{"compound": "Na3BiO4", "space_group": "P2/c", "method": "a learned potential, harmonic, on a structure that the potential relaxed and DFT didn't", "lowest Γ-point optical phonon frequency from a machine-learned potential (negative if imaginary) [1/cm]": 89, "highest Γ-point phonon frequency without LO-TO splitting (machine-learning potential) [1/cm]": 599, "lowest phonon frequency at cell-doubling wavevectors from a machine-learning potential (negative if imaginary) [1/cm]": 52, "imaginary soft-mode frequency from an ML potential (most negative value, 0 if none) [1/cm]": 0, "MLIP maximum phonon frequency [1/cm]": 611, "average vibrational frequency calculated with a machine-learned force field [1/cm]": 295}
{"compound": "Al2CS", "space_group": "R-3m", "method": "a learned potential, harmonic, on a structure that the potential relaxed and DFT didn't", "lowest Γ-point optical phonon frequency from a machine-learned potential (negative if imaginary) [1/cm]": 97, "highest Γ-point phonon frequency without LO-TO splitting (machine-learning potential) [1/cm]": 880, "lowest phonon frequency at cell-doubling wavevectors from a machine-learning potential (negative if imaginary) [1/cm]": 22, "imaginary soft-mode frequency from an ML potential (most negative value, 0 if none) [1/cm]": 0, "MLIP maximum phonon frequency [1/cm]": 912, "average vibrational frequency calculated with a machine-learned force field [1/cm]": 409}
{"compound": "rutile GeO₂", "space_group": "No. 136", "method": "a learned potential, harmonic, on a structure that the potential relaxed and DFT didn't", "lowest Γ-point optical phonon frequency from a machine-learned potential (negative if imaginary) [1/cm]": 169, "highest Γ-point phonon frequency without LO-TO splitting (machine-learning potential) [1/cm]": 892, "lowest phonon frequency at cell-doubling wavevectors from a machine-learning potential (negative if imaginary) [1/cm]": 138, "imaginary soft-mode frequency from an ML potential (most negative value, 0 if none) [1/cm]": 0, "MLIP maximum phonon frequency [1/cm]": 912, "average vibrational frequency calculated with a machine-learned force field [1/cm]": 472, "experiment": "highest zone-centre phonon 873 cm⁻¹ (rutile-type, 300 K, micro-Raman spectroscopy)"}
{"compound": "Zr5Pt3", "space_group": "P63/mcm", "method": "a learned potential, harmonic, on a structure that the potential relaxed and DFT didn't", "lowest Γ-point optical phonon frequency from a machine-learned potential (negative if imaginary) [1/cm]": 43, "highest Γ-point phonon frequency without LO-TO splitting (machine-learning potential) [1/cm]": 283, "lowest phonon frequency at cell-doubling wavevectors from a machine-learning potential (negative if imaginary) [1/cm]": 42, "imaginary soft-mode frequency from an ML potential (most negative value, 0 if none) [1/cm]": 0, "MLIP maximum phonon frequency [1/cm]": 283, "average vibrational frequency calculated with a machine-learned force field [1/cm]": 129}